With r2SCAN+rVV10, we obtain for Cs2AgSbI6 (space group I4/m) a formation energy of -0.95 eV/atom. With hybrid DFT (HSE06), we obtain for γ-GaSe (space group R3m) a theoretical band gap of 1.65 eV. Experiment gives it a band gap of 2.1 eV (Photoluminescence). Calculations on V6Al2H3 (space group R32) with DFT (r2SCAN) yield a density of 5.14 g/cm³, a cohesive energy of 4.10 eV/atom and a states at Fermi level of 0.68 per eV per atom. Calculations on BaHI (space group P4/nmm) with DFT (r2SCAN) yield a theoretical band gap of 3.18 eV. Calculations on Cs₂KSc₃Hf₂S₁₀ (space group Cm) with hybrid DFT (HSE06) yield a theoretical least direct gap of 3.05 eV. With DFT (r2SCAN), we obtain for the tantalum antimonide TaSb (space group Pnma) a volume of 21.2 Å³/atom. Calculations on Li2AgAs (space group Cmcm) with r2SCAN+rVV10 (remark: without LO-TO splitting) yield a highest zone-center phonon frequency of 392 cm-1. With r2SCAN+rVV10, we obtain for the thorium nickel antimonide Th₃Ni₃Sb₄ (space group I4̄3d) a net magnetic moment of 0.00 μB/atom.